First-principles data

| Compound | Symmetry | experiment | Method | Remark | Energy of formation [eV/atom] |
|---|---|---|---|---|---|
| Ba2Cu2CoO2Se2 | I4/mmm | - | r²SCAN | doubtful: the run may have ended in a false, metastable or unconverged electronic or spin state | -1.46 |
| Mg4SSe4Sn | R3m | - | PET-MAD-S 1.6 (machine-learned potential) | - | -1.26 |
| Bi2Sc3Se | Immm | - | r2SCAN-L | - | -1.03 |
| InLaNa2Te4 | P2/m | - | GGA-PBEsol | - | -0.90 |
| SrPtAs | P63/mmc | - | DFT-LDA | - | -1.02 |
| BaCo2O6 | P-31m | - | DFT-LDA | doubtful | -1.64 |
| HfPdTe4 | P-3m1 | - | OFR2 | - | -0.60 |
| As5In6Sb | Cm | - | HSE | - | -0.19 |
| Bi4GeMg2Pb | I-4 | - | DFT-LDA | doubtful: it includes the strain energy of another functional's geometry | 0.10 |
| LaSi6Y2 | R-3m | - | r2SCAN-L | - | -0.51 |
| β-PbO | Pbcm | formation enthalpy -217.3 kJ/mol (at 298 K) | SevenNet-l3i5 (machine-learned potential) | doubtful: it includes the strain energy of another functional's geometry | -1.09 |
| NaBiSe2 | R3m | - | RPA@r2SCAN | - | -0.81 |
| AlGa4Pt2Sr | Amm2 | - | OFR2 | doubtful: it includes the strain energy of another functional's geometry | -0.52 |
| HfCuIn | P63mc | - | SevenNet-l3i5 (machine-learned potential) | doubtful: it relaxed to a cell whose proportions differ from the given one's by over 8% | -0.16 |
| chalcopyrite CuGaTe2 | I-42d | formation enthalpy -168.2 kJ/mol | r2SCAN+rVV10+SOC | - | -0.31 |
| Lu3Zn2Ga | P4/mmm | - | r2SCAN+D3(BJ)-ATM | - | -0.47 |
| Al2SnSe | I-42d | - | SCAN | doubtful: it includes the strain energy of another functional's geometry | -0.28 |
| PtNiCu2 | P4/mmm | - | r²SCAN | - | -0.07 |
| LuInS2 | P63/mmc | - | rev-vdW-DF2 | doubtful: it includes the strain energy of another functional's geometry | -1.59 |
| Al3AsN2 | P3m1 | - | rev-vdW-DF2 | - | -0.86 |
| Ca2SiZn | Amm2 | - | GGA-PBEsol | - | -0.39 |
| InGa3As2Sb2 | Pm | - | HSE | - | -0.31 |
| AgLiPbS2Se2Sn | P1 | - | GGA-PBEsol | - | -0.52 |
| GeSSc2Te3 | R3m | - | rev-vdW-DF2 | - | -1.17 |
| HfS3SnTe | P3m1 | - | rVV10 | - | -0.92 |
| LiZnH3 | R-3c | - | vdW-DF2 | - | -0.18 |
| CaN2Ta | R-3m | formation enthalpy -643.7 kJ/mol (powder, high-temperature oxide melt drop solution calorimetry) | SG4 | - | -1.30 |
| CuHfSn | F-43m | - | SCAN | - | -0.28 |
| Ag2GaInSe3Te | P1 | - | HSE | - | -0.52 |
| Ge3SiTiW | Cm | - | r²SCAN | - | -0.13 |
| In2S2Te | I41md | - | GGA-PBEsol | - | -0.46 |
| Sc4AlN5 | Immm | - | OFR2 | doubtful: it includes the strain energy of another functional's geometry | -1.95 |